[PET-OMat-S (machine-learned potential)] tetragonal TiIrGa5 (No. 123): bulk modulus B = 104 GPa
[DFT-PBEsol] trigonal GaB2Sb3 (No. 156): bulk modulus B = 78 GPa
[SevenNet-l3i5 (machine-learned potential)] ZrGeO4 (Cmmm): bulk modulus B = 204 GPa [experiment: ZrGeO4 (I41/a): bulk modulus = 238 GPa (high-pressure angle-dispersive powder X-ray diffraction)]
[rVV10] orthorhombic Al3InO4Cl4 (No. 42): bulk modulus B = 48 GPa
[PET-OMat-S (machine-learned potential)] rhombohedral LaLu4AgS8 (No. 160): bulk modulus B = 59 GPa
[LDA+SOC] CaMgAsH (P4/nmm): bulk modulus B = 50 GPa
[DFT-PBEsol] orthorhombic SrLi2SiTe4 (No. 23): bulk modulus B = 29 GPa
[DFT-PBEsol] hexagonal Hf4AuC2S (No. 187): bulk modulus B = 180 GPa
[DFT-PBEsol] LiRuBi2O6 (R3) (remark: not the ground state): bulk modulus B = 74 GPa
[PET-OMAD-S (machine-learned potential)] orthorhombic TiMo2 (No. 65): bulk modulus B = 190 GPa
[DFT-PBEsol] cubic ScCoPdIn (No. 216): bulk modulus B = 134 GPa
[B3LYP] monoclinic Na3Cu2AuC6 (No. 12): bulk modulus B = 40 GPa
[DFT-PBEsol] tetragonal Ba2NiAgN (No. 123): bulk modulus B = 60 GPa
[DFT-PBEsol] KBa2InBr6 (R3): bulk modulus B = 15 GPa
[DFT-PBEsol] LiAuP2 (C2/m): bulk modulus B = 46 GPa
[DFT-PBEsol] Co2Sn3Si (Pn-3m): bulk modulus B = 115 GPa
[DFT-HSE06] tetragonal HfRhCuZn (No. 119): bulk modulus B = 156 GPa
[PET-MAD-S 1.6 (machine-learned potential)] B5N3P2 (Imm2): bulk modulus B = 236 GPa
[DFT-r2SCAN] GaAlSe3 (R32): bulk modulus B = 79 GPa
[SevenNet-l3i5 (machine-learned potential)] trigonal CaInMnF6 (No. 149) (remark: doubtful: it relaxed to a cell whose proportions differ from the given one's by over 8%): bulk modulus B = 52 GPa
[MACE-MPA-0 (machine-learned potential)] rhombohedral InAl2BAs4 (No. 160): bulk modulus B = 71 GPa
[PET-OMat-S (machine-learned potential)] tetragonal MgNbCo2 (No. 123): bulk modulus B = 109 GPa
[PET-OMAD-S (machine-learned potential)] orthorhombic CSi7 (No. 25): bulk modulus B = 104 GPa
[DFT-r2SCAN] rhombohedral PdAl (No. 166): bulk modulus B = 172 GPa